DFT results

[MACE-MPA-0 (machine-learned potential)] YCdRbBr5Cl (P1, No. 1), [001] axis strained uniaxially by +2%: mean atomic volume = 40 A^3/atom
[HSE06 hybrid DFT] Nb4B2SnTe (P-6m2, No. 187): mean atomic volume = 16 A^3/atom
[r²SCAN-L] ZnAgZr (P-6m2, No. 187): mean atomic volume = 18 A^3/atom
[N12] AlTa2B (P6_3/mmc, No. 194): mean atomic volume = 15 A^3/atom
[r²SCAN+rVV10] Sc2MnNi2Sn (P-3m1): mean atomic volume = 16 A^3/atom
[rVV10] Si2Te (Cmcm), at 4 GPa: mean atomic volume = 24 A^3/atom
[HSE06+D3(BJ)] cadmium chloride (P3m1, No. 156): mean atomic volume = 24 A^3/atom; vs expt.: CdCl2 (R-3m): volume 24.94 Å³/atom (diffraction)
[HSE06 hybrid DFT] MoLuO4Br (P-1, No. 2), [001] axis strained uniaxially by +0.8%: mean atomic volume = 17 A^3/atom
[r2SCAN meta-GGA] Al4NiRhRu2 (Pmm2, No. 25), [100] axis strained uniaxially by -3%: mean atomic volume = 13 A^3/atom
[r²SCAN+SOC] Ag3ZnPt4La2 (C222, No. 21): mean atomic volume = 20 A^3/atom
[MACE-MPA-0 (machine-learned potential)] SbGaO2S (P4mm, No. 99): mean atomic volume = 16 A^3/atom
[rVV10] WPt2SSe5 (P3m1): mean atomic volume = 22 A^3/atom
[r2SCAN meta-GGA] Al3P2As (I-4m2), at 1 GPa: mean atomic volume = 21 A^3/atom
[r²SCAN+rVV10+SOC] Sn6AuNi5 (R-3, No. 148), external pressure of 8 GPa: mean atomic volume = 17 A^3/atom
[HSEsol] BiRb2CsF6 (R3, No. 146), (0001) biaxial strain, ε = -1%: mean atomic volume = 23 A^3/atom
[SevenNet-l3i5 (machine-learned potential)] BaCdPt2Ga (I-4m2): mean atomic volume = 23 A^3/atom
[DFT (PBEsol)] Au4Zn2Al (I4/mmm): mean atomic volume = 17 A^3/atom
[HSE06 hybrid DFT] Mg2SeTe (P3m1, No. 156), external pressure of 6 GPa: mean atomic volume = 27 A^3/atom
[SCAN] CuMoNbTi (F-43m, No. 216): mean atomic volume = 15 A^3/atom
[HSE06 hybrid DFT] HfZrN2 (R-3m, No. 166): mean atomic volume = 12 A^3/atom
[r2SCAN meta-GGA] Nb2LuLaO8 (I-4, No. 82): mean atomic volume = 13 A^3/atom
[r2SCAN meta-GGA] Al2InNAs2 (P3m1, No. 156), (0001) biaxial strain, ε = -0.5%: mean atomic volume = 20 A^3/atom
[PET-OMat-S+D3(BJ) (machine-learned potential)] tetragonal silicon disulfide: mean atomic volume = 21 A^3/atom; vs expt.: volume 21.34 Å³/atom (diffraction)
[r²SCAN+D3(BJ)] SrMgC2O6 (R-3), +1% biaxial strain in the (0001) plane: mean atomic volume = 11 A^3/atom